Simulation summary

dissociation step *CHNH → *CH + *NH on the (100) facet of HfN terminated by both Hf and N by optB88-vdW//rev-vdW-DF2 (remark: the same calculation in rev-vdW-DF2 missed its lab check; the program warned about an electronic state; a much lower path may exist) => forward activation barrier from the adsorbed reactant 2.11 eV
amorphous InGaZnO4 of low density (5.53 g/cm³), O atom (neighbours In at 2.15 Å (which has 4 O), In at 2.16 Å (6 O), Zn at 2.27 Å (5 O), In at 2.29 Å (5 O); 3.55 Å from the defect) at an O vacancy holding one H (charge 0; as H on metal; the missing O was bonded to 2 In and 1 Ga; nearest metals Ga at 1.7 Å, In at 2.6 Å, Ga at 2.9 Å, Zn at 3.2 Å and Ga at 3.5 Å) by DFT-r2SCAN (remark: not checked against measurements; a learned potential made the glass; it may ionize in a larger cell; this form is never the stable one in HSE06) => A_iso(¹⁷O) -77.0 MHz, smallest-magnitude principal value of the ¹⁷O hyperfine tensor -68.0 MHz, ¹⁷O hyperfine principal value (intermediate in magnitude) -69.0 MHz, largest-magnitude principal component of the oxygen-17 hyperfine interaction -93.0 MHz
amorphous SiO2 of ordinary density, built by bond switching, one CO2 molecule, at one cell's lowest site, centred 2.97 Å from the nearest atom of the undisturbed glass, closest contact C to O 2.98 Å, at rest by r²SCAN+rVV10 (remark: the glass is a bond-switching model) => 7th highest harmonic eigenfrequency of the guest with the glass immobilised 50 1/cm, 8th highest harmonic eigenfrequency of the guest with the glass immobilised 50 1/cm
aminated monoclinic HfO2(001), with 3.8 bridging NH2 and 3.8 bridging OH per nm², after adsorbing 0.9 HF per nm², 1.05 nm² cell by r²SCAN+rVV10 (remark: a rebuilt layer, which a real surface needn't reach; from a provisional projection; the starting surface has a lower form) => mean ICOHP of the intact N–Hf back bonds before modification, for surface N bonded to 1 H of the added atoms -4.45 eV, mean ICOHP of remaining nitrogen–hafnium back bonds after the modification at surface N attached to 1 added H -3.27 eV
clean W(110), tricarbonyl(cycloheptatriene)molybdenum adsorbed on a full inhibitor layer of bis(dimethylamino)dimethylsilane (bound by SiMe2(NMe2)2 → SiC4H12N* + C2H6N*; 1.3 per nm²), less one molecule per cell,, 10 Pa gas pressure, 1.48 nm² cell by transition-state theory on rev-vdW-DF2//r²SCAN+rVV10 (remark: not checked against measurements; the adsorbed molecule has taken so much charge that it has all but reacted; with estimated vibrations) => log10 of the equilibrium site occupancy (fraction of sites) by the intact molecule at 250 °C, neglecting reactions 0.0
clean Ru(0001), bis(cyclopentadienyl)ruthenium adsorbed on a full inhibitor layer of (dimethylamino)trimethylsilane (bound by SiMe3(NMe2) → SiC5H14N* + ½ H2; 1.9 per nm²), in-plane cell area 1.57 nm² by transition-state theory on r²SCAN+rVV10 (remark: not checked against measurements; with estimated vibrations) => kB T² d ln k_des/dT for molecular desorption at 250 °C 0.44 eV, log10 of the pre-exponential for desorption of the adsorbed molecule without reaction, in s⁻¹, at 250 °C 16.3, log10 of the rate coefficient for molecular desorption in s⁻¹ at 150 °C 11.0, log10 of the rate coefficient for molecular desorption in s⁻¹ at 250 °C 12.0, log10 of the rate coefficient for molecular desorption in s⁻¹ at 350 °C 12.7
EtCOOH adsorbed on Si(100)-(2×1), with one H on each dimer atom, coverage 0.85 per nm², intact by ωB97M-V//r²SCAN+rVV10 (remark: not checked against measurements; at best metastable, as a reacted form is lower in r2SCAN+rVV10) => adsorbate binding energy Eb (more negative = stronger binding) -0.44 eV
gaseous Ge(tBu)Cl3, name: (tert-butyl)trichlorogermane by ωB97X-D3(BJ) => germanium–carbon distance (centre to ligand) 1.948 Å, germanium–chlorine distance (centre to ligand) 2.134 Å, carbon–germanium–chlorine angle 112 degrees, ∠Cl–Ge–Cl 107 degrees
surface reaction Al(N(CH3)2)Cl(ads) → AlCl(ads) + N(CH3)2(ads) on IrAl(110) with Al/Ir termination by RPBE//rev-vdW-DF2 => forward activation barrier from the adsorbed reactant 0.94 eV
orthorhombic YAlSi in No. 63, axes a < c < b by DFT-r2SCAN => unit-cell parameter a 3.987 Å, lattice parameter b 10.335 Å, lattice constant c 5.707 Å; vs experimental value: a = 3.995, b = 10.298, c = 5.708 Å (powder XRD refinement, on the paper's own axes)
substitutional hydrogen on an oxygen site, H_O, in amorphous indium gallium zinc oxide (In:Ga:Zn = 1:1:2), mean over 5 sites with 1 In + 1 Ga + 2 Zn around the site by DFT-HSE06 (remark: a learned potential made the glass; not checked against measurements) => Ea,min of a single metal-to-metal H hop, q = +1 1.88 eV
MoCp(CO)(NO) adsorbed on Mo(110) precovered with 11.4 O per nm², slab cell with a surface area of 1.75 nm² by rev-vdW-DF2 (remark: this method missed its lab check on clean surfaces; the layer rearranges into a higher form than its reference, and a lower one may exist; the layer has a lower arrangement that the search missed) => energy of formation from Mo(s), CH4(g), H2O(g), NH3(g) and H2(g) 6.52 eV, E_ads − E_ads(clean surface), positive if weaker 1.70 eV